Calculated properties

At the PBE0@PBE level, HgP$_{4}$(010) surface in P2$_{1}$/c (10.4-Å-thick slab) shows a calculated electronic band gap of 1.75 eV.
According to GGA-PBE, a neutral Sb monovacancy (site 1 of 3) in ordered InAs$_{0.4}$Sb$_{0.6}$ in Cm (30-atom supercell) has a mean outward NN displacement Δr around the defect of -0.150 Å and a largest displacement magnitude among host-lattice atoms of 0.667 Å.
According to MS2, K4Ag2NbVS8 in F222 has a calculated electronic band gap of 1.74 eV.
According to revPBE, substitutional Se on the Cl site in a sheet of vanadium(III) oxychloride (dopant: Se, 25%) has an electronic density of states near the Fermi level (within about 0.4 eV) of 0.662 states/eV per atom, a spin polarization around the Fermi energy of 98.03 %, a net spin magnetization integrated over the cell of 7 Bohr magnetons and a largest local magnetic moment (spin contribution) of 1.410 Bohr magnetons.
At the AM05 level, GaAlNAs in Pmm2 shows an electronic density of states near the Fermi level (within about 0.4 eV) of 0.156 states/eV per atom.
At the GGA-PBE level, ordered Hf$_{0.5}$Zr$_{0.5}$C in P4/mmm shows an electronic density of states near the Fermi level (within about 0.2 eV) of 0.141 states/eV per atom.
According to GGA-PBEsol, GaSc$_{2}$N$_{3}$(10$\bar{1}$0) surface in P$\bar{3}$m1 (10.8-Å-thick slab) has an average distance from each atom to its closest neighbor of 2.048 Å, a geometric slab thickness excluding atomic radii of 9.726 Å and a separation of the closest pair of atoms of 1.894 Å.
At the GGA-PBEsol level, a (001) film of TiAl2 (about 12 Å thick) shows a DOS at E$_{F}$ of 0.384 states/eV per atom.
According to r²SCAN, α-lead fluoride in Pnma has a unit cell dimension a of 6.408 Å, a cell parameter along the b axis of 3.879 Å, a lattice parameter c of 7.664 Å, a theoretical density of 8.549 g cm⁻³, an average distance from each atom to its closest neighbor of 2.441 Å and a separation of the closest pair of atoms of 2.436 Å. Experiment gives it a = 6.447, b = 3.902, c = 7.651 Å (cotunnite (alpha), powder, 300 K, Pnma setting, x-ray diffraction, on the paper's own axes) and a density of 8240 kg/m³ (orthorhombic, 298 K).
According to MACE-MPA-0 (machine-learned potential), MnVP in P4/nmm has a mean atomic volume of 11.8 Å³ per atom.
At the rev-vdW-DF2 level, MoSeTe in P$\bar{3}$m1 shows a mean atomic volume of 23.0 Å³ per atom.
At the rev-vdW-DF2 level, a 2D sheet of ordered Sn$_{0.5}$Ge$_{0.5}$S$_{2}$ in I4$_{1}$/a (1-layer-thick film) shows an ionisation energy of 5.64 eV.
According to GGA-PBEsol, VTiSi$_{4}$ in F222 has a mean atomic volume of 13.1 Å³ per atom.
According to GGA-PBE, magnesium phosphide(11$\bar{2}$0) surface in P$\bar{3}$m1 (8.3-Å-thick slab) has an EA of 3.39 eV.
According to BLYP, Hf3TiCN3 in R3m (remark: doubtful: it includes the strain energy of another functional's geometry) has a formation enthalpy of -1.67 eV atom⁻¹.
According to PBE+D3(BJ), Cl substituting for S in WSSe in P-3m1 (1 in 8) (remark: doubtful) has a net spin magnetization integrated over the cell of 0.196 Bohr magnetons and a largest local magnetic moment (spin contribution) of 0.038 Bohr magnetons.